{"compound": "WTaS5", "space_group": "#15", "system": "3 GPa", "method": "mBEEF", "mean atomic volume [A^3/atom]": 21}
{"compound": "VNbZnO6", "space_group": "#8", "system": "+1% uniaxial deformation along [100]", "method": "PET-OMat-S (machine-learned potential)", "mean atomic volume [A^3/atom]": 12}
{"compound": "HfZnF6", "space_group": "#163", "method": "r2SCAN", "mean atomic volume [A^3/atom]": 13}
{"compound": "ordered Ge0.9Sn0.1", "space_group": "#82", "system": "(001) plane strained biaxially by +0.8%", "method": "PET-MAD-S 1.6 (machine-learned potential)", "mean atomic volume [A^3/atom]": 24}
{"compound": "InFe6Sb", "space_group": "#123", "method": "PBEsol", "mean atomic volume [A^3/atom]": 13}
{"compound": "Au5Pd3Nb", "space_group": "#44", "method": "MACE-MPA-0 (machine-learned potential)", "mean atomic volume [A^3/atom]": 17}
{"compound": "ordered In0.6Al0.2Ga0.2P0.4As0.6", "space_group": "#6", "method": "HSE06", "mean atomic volume [A^3/atom]": 25}
{"compound": "NbV4Rh5", "space_group": "P4/mmm", "system": "-1.2% uniaxial strain along [100]", "method": "MACE-MPA-0 (machine-learned potential)", "mean atomic volume [A^3/atom]": 14}
{"compound": "CrZrSb", "space_group": "#62", "method": "HSE06", "mean atomic volume [A^3/atom]": 20}
{"compound": "Hf4Ba5Te13", "space_group": "#139", "method": "PBEsol", "mean atomic volume [A^3/atom]": 35}
{"compound": "Cu3AsS4", "space_group": "#7", "method": "r2SCAN", "mean atomic volume [A^3/atom]": 18, "measured": "Cu3AsS4 (Pmn21): volume = 18.46 Å³/atom (diffraction)"}
{"compound": "Si2H2Cl4", "space_group": "P21/c", "system": "+1% uniaxial strain along [001]", "method": "rVV10", "mean atomic volume [A^3/atom]": 22}